{"formula": "SnGeSe₄", "sg": "P3̄m1, No. 164", "case": "superlattice period 1 + 1", "xc": "PBE+D3(BJ)", "compression modulus [GPa]": 36}
{"formula": "Pb2CSi", "sg": "P-4m2", "xc": "DFT-LDA", "calculated electronic band gap [eV]": 0.00}
{"formula": "Bi₂Te₃", "case": "2D sheet, two monolayers in the same orientation, tellurium above bismuth", "xc": "SevenNet-0+D3(BJ) (machine-learned potential)", "interlayer binding energy of the bilayer [J m-2]": 0.369}
{"formula": "rocksalt HfN", "sg": "Fm3̄m, No. 225", "experimental value": "volume = 11.53 Å³/atom (diffraction)", "xc": "rev-vdW-DF2", "volume per atom [Å³/atom]": 11.5}
{"formula": "TiZrGe", "sg": "Cmcm, No. 63", "xc": "DFT (PBEsol)", "density of electronic states g(E) within roughly 0.4 eV on either side of the Fermi level [states/eV per atom]": 1.147}
{"formula": "LaScLu₂O₆", "sg": "P3m1, No. 156", "case": "superlattice period 1 + 1", "xc": "DFT (PBE)", "volume per atom [Å³/atom]": 13.3}
{"formula": "PbTl₂GeTe₂", "case": "2D sheet", "xc": "optB88-vdW", "remark": "doubtful", "workfunction [eV]": 5.39}
{"formula": "Cs₂HgPbF₆", "sg": "P4/mmm, No. 123", "case": "superlattice period 1 + 1", "xc": "SevenNet-l3i5 (machine-learned potential)", "polycrystalline shear modulus in the Voigt-Reuss-Hill approximation [GPa]": 16.66, "modulus of elasticity (Hill average) [GPa]": 44.58, "Voigt-Reuss-Hill Poisson ratio ν_VRH": 0.338, "speed of sound (longitudinal, polycrystalline) [km s⁻¹]": 3.386, "transverse elastic wave velocity in the polycrystal [km s⁻¹]": 1.675, "Debye temperature from elastic constants [K]": 199.7}
{"formula": "TaVC₂", "sg": "Imm2, No. 44", "xc": "PET-OMat-S (machine-learned potential)", "compression modulus [GPa]": 291}
{"formula": "Fe₂CoAg", "sg": "Pmmm, No. 47", "xc": "DFT (PBE)", "a-axis lattice constant [Å]": 2.750, "b lattice parameter [Å]": 3.450, "c lattice constant [Å]": 5.597, "ρ_calc [g/cm³]": 8.708, "mean NN distance [Å]": 2.478, "mean bond length at the Ag site for 12-fold coordination [Å]": 2.753}
{"formula": "ZnGeAsP", "sg": "P-4", "case": "2 + 2 superlattice", "xc": "mBJ", "calculated electronic band gap [eV]": 1.64}
{"formula": "FeZnSb₂", "sg": "P3̄m1, No. 164", "xc": "PET-OMat-S (machine-learned potential)", "volume per atom [Å³/atom]": 19.6}
{"formula": "LaNi₂Ge₂", "sg": "I4/mmm, No. 139", "xc": "DFT (PBE)", "volume per atom [Å³/atom]": 17.6}
{"formula": "HfZrSn2S4Se4", "sg": "P3m1", "case": "1 + 1 superlattice", "xc": "DFT-LDA", "remark": "doubtful: it includes the strain energy of another functional's geometry", "formation energy per atom [eV atom⁻¹]": -1.07}
{"formula": "Si2N2O", "sg": "Cmc21", "xc": "DFT (r2SCAN)", "mh* (harmonic average over directions) [m0]": 2.507}
{"formula": "ScGe2SbS5", "case": "sheet, two layers, turned 180°, S over S", "xc": "DFT-LDA", "remark": "doubtful", "workfunction [eV]": 6.50}
{"formula": "SbAsSSeI₂", "sg": "Pm, No. 6", "case": "superlattice period 1 + 1", "xc": "PBE+D3(BJ)", "mean bond length at the Sb site for 3-fold coordination [Å]": 2.680, "mean bond length at the As site for 3-fold coordination [Å]": 2.533}
{"formula": "Sb2SeTe2", "case": "sheet, two layers, parallel, Se over Sb", "xc": "hybrid DFT (HSE06)", "calculated electronic band gap [eV]": 0.62}
{"formula": "Cs₂LiBi", "sg": "Cmcm, No. 63", "xc": "PBE+D3", "remark": "doubtful: it includes the strain energy of another functional's geometry", "formation energy per atom [eV atom⁻¹]": -0.44}
{"formula": "MoTe₂", "case": "2D sheet, two stacked monolayers, same orientation, tellurium over hollow sites", "xc": "rev-vdW-DF2", "calculated minimum vertical band gap [eV]": 1.021}
{"formula": "WTe₂", "case": "2D sheet, two monolayers in the same orientation, tellurium above tungsten", "xc": "HSE06@PBE", "remark": "doubtful", "electron affinity [eV]": 3.29}
{"formula": "WSSe", "case": "sheet, two layers, parallel, S over Se", "xc": "PBE+D3(BJ)", "a-axis lattice constant [Å]": 3.217, "mean NN distance [Å]": 2.454, "thickness between the outermost atoms [Å]": 10.10, "interlayer separation d (center to center) [Å]": 6.836}
{"formula": "PdNiSeTe", "sg": "P3m1, No. 156", "xc": "PBE+D2", "calculated electronic band gap [eV]": 0.00}
{"formula": "Ti4Ag2LiCu", "sg": "P4mm", "case": "2 + 2 superlattice", "xc": "MACE-MPA-0 (machine-learned potential)", "volume per atom [Å³/atom]": 16.7}